Computed values

| compound | space group | case | theory | remark | result | measured |
|---|---|---|---|---|---|---|
| ordered CdS0.25Se0.5Te0.25 | P-4m2 | [001] axis strained by +1%, remaining dimensions unchanged | DFT-r2SCAN | - | hole effective mass m_h* harmonically averaged over directions 0.252 mₑ; strain energy E_s 0.313 meV per atom; uniaxial normal stress (compression negative) 0.596 GPa | - |
| TaLaSr2O6 | C2/m | -3% (001) biaxial strain | DFT-PBEsol | - | hole effective mass m_h* harmonically averaged over directions 2.674 mₑ; strain energy E_s 15.10 meV per atom; average in-plane stress (tensile positive) -5.310 GPa | - |
| Zn3STe2 | Imm2 | - | AK13 | - | hole effective mass m_h* harmonically averaged over directions 0.364 mₑ | - |
| VTlF8 | Amm2 | under uniaxial strain of -1% in the [001] direction | WC | - | hole effective mass m_h* harmonically averaged over directions 0.981 mₑ | - |
| C10H4F3NO2S | P21/c | under 8 GPa | rVV10 | doubtful | hole effective mass m_h* harmonically averaged over directions 4.824 mₑ | - |
| C4H5I3O3 | P-1 | under 6 GPa | HSE06+D3 | doubtful | hole effective mass m_h* harmonically averaged over directions 0.866 mₑ | - |
| carbonyl sulfide | R3m | under biaxial strain of +2% in the (10-10) plane, other dimensions fixed | HSE06+D3 | doubtful | hole effective mass m_h* harmonically averaged over directions 4.261 mₑ | - |
| ordered Ag2Si0.5Ge0.5S3 | Cm | under 4 GPa | DFT (LDA) | - | hole effective mass m_h* harmonically averaged over directions 0.824 mₑ | - |
| Zn2SrCs2S4 | C2/m | - | vdW-DF2 | doubtful | hole effective mass m_h* harmonically averaged over directions 0.988 mₑ | - |
| HP1-SiS2 | P21/c | - | r2SCAN+rVV10 | - | hole effective mass m_h* harmonically averaged over directions 1.638 mₑ | - |
| ScCs2I5 | P4/mmm | under uniaxial strain of +0.75% in the [001] direction | DFT-r2SCAN | doubtful | hole effective mass m_h* harmonically averaged over directions 0.921 mₑ | - |
| rhombohedral bismuth ferrite | R3c | +4.5% [1-100]/[0001] shear strain | DFT-PBEsol | - | hole effective mass m_h* harmonically averaged over directions 2.814 mₑ; maximum local spin moment 3.605 μ_B; strain energy E_s 2.742 meV per atom; shearing stress 1.557 GPa | BiFeO3 (R3c): ordered moment 3.9 μB (for Fe, give or take 0.2, including the spin that spreads onto neighbouring oxygen, at 5 K, by inelastic neutron scattering, on a single crystal) |